Calculated properties

[r2SCAN+D3(BJ)] A7 P in R-3m: cell volume per atom = 15.4 Å3/atom [experiment: P (Cmce): volume 19.03 Å³/atom (293 K, diffraction)]
[M08-HX] orthorhombic CuSbS2 in Pnma, at p = 3 GPa: computed energy band gap = 4.44 eV [experiment: CuSbS2 (Pnma): band gap 1.5 eV (direct, p-type)]
[GGA-PBEsol] monoclinic PdAuAg2Sn6 in P2, ε_[100] = +0.8%, uniaxial: cell volume per atom = 22.8 Å3/atom
[GGA-PBEsol] Sn2SSe, sheet (remark: doubtful): electron band mass = 0.13 m_e
[HSE06+D3] monoclinic HfSe3 in P21/m, ε_[010] = +1.5%, uniaxial: computed energy band gap = 1.10 eV [experiment: unstrained HfSe3 (ZrSe3 type, P21/m): optical gap 1.02 eV (diffuse reflectance spectroscopy)]
[TPSS] orthorhombic Ge2H6O2S in Cmcm, ε_[010] = -0.75%, uniaxial: electron band mass = 0.82 m_e
[r2SCAN+D3(BJ)] monoclinic C8H8I4 in P21/c: min. I–1NN distance = 2.106 angstrom, longest I–neighbour distance in the first coordination sphere = 2.114 angstrom
[HSE] hexagonal CaRh3Si2 in P6/mmm: computed energy band gap = 0.00 eV
[LDA] tetragonal Au2SnSb in P4/mmm, ε_[110] = -0.8%, uniaxial: electronic density of states near the Fermi level (within about 0.2 eV) = 0.441 states/eV per atom, ⟨vF⟩ = 11.47 10⁵ m/s
[GGA-PBEsol] rhombohedral PtAl in R-3m: electronic density of states near the Fermi level (within about 0.2 eV) = 0.267 states/eV per atom, ⟨vF⟩ = 9.868 10⁵ m/s, arithmetic mean of the Voigt and Reuss shear moduli = 62.20 GPa, E_Hill = 168.4 GPa, stiffness matrix element C11 = 241.4 GPa, stiffness matrix element C12 = 159.6 GPa
[r²SCAN] monoclinic ScHOSe in P21/m, lattice fixed to that of LuHOSe: electron band mass = 1.25 m_e
[RPA@r2SCAN] rhombohedral InB6As7 in R3: ΔHf = -0.03 eV per atom
[HSE] tetragonal Pt8Cu in I4/mmm: ΔHf = -0.09 eV per atom
[HSE06@PBE] rhombohedral RbYO2 in R-3m, +1.12% shear deformation between [11-20] and [1-100]: computed lowest direct band-gap energy E_dir = 5.468 eV
[HSE] orthorhombic NiAgCuAl in Pmmm, +3% biaxial strain parallel to (001): electronic density of states near the Fermi level (within about 0.2 eV) = 0.297 states/eV per atom, ⟨vF⟩ = 8.760 10⁵ m/s
[HSE] rhombohedral Ta4C3P in R-3m: cell volume per atom = 12.2 Å3/atom
[OFR2] trigonal Mo2Nb2CN in P3m1: cell volume per atom = 13.0 Å3/atom
[r²SCAN] rhombohedral GaAl4P4As in R3m, +3.6% shear deformation between [0001] and [11-20]: lowest photon energy hν with α ≥ 10 μm⁻¹ = 3.451 eV, reflectance (589 nm) = 26.66 %, index of refraction at 589 nm = 3.135, Im(ñ) at 589 nm = 0.001, index of refraction at 193 nm = 1.629, Im(ñ) at 193 nm = 3.001
[HSE] CsUTiTe5 in Pmma, +1.6% biaxial strain in the (001) plane: computed energy band gap = 0.00 eV
[r²SCAN] tetragonal SrCu2O2 in I41/amd, ε_[110] = +1.5%, uniaxial: cell volume per atom = 14.7 Å3/atom
[M08-SO] B3 BeTe, ε_[110] = -1.2%, uniaxial: computed energy band gap = 4.18 eV [experiment: unstrained BeTe (F-43m): band gap 2.8 eV (indirect)]
[r²SCAN] CsTmS2 in R-3m, +2% biaxial strain in the (0001) plane: maximum atom-resolved spin moment = 1.826 Bohr magnetons
[HSE] trigonal Cs2MoI6 in P-3m1, lattice fixed to that of Cs2UI6: magnetic moment per atom = 0.22 μB per atom
[GGA-PBEsol] rhombohedral Ag3AsO3 in R3c, (0001) plane strained biaxially by +1.5%, remaining dimensions unchanged: hole eff. mass (directional harmonic avg.) = 1.181 m_e, strain energy per atom = 2.693 meV/atom, direction-averaged in-plane stress σip (positive for tension) = 2.465 GPa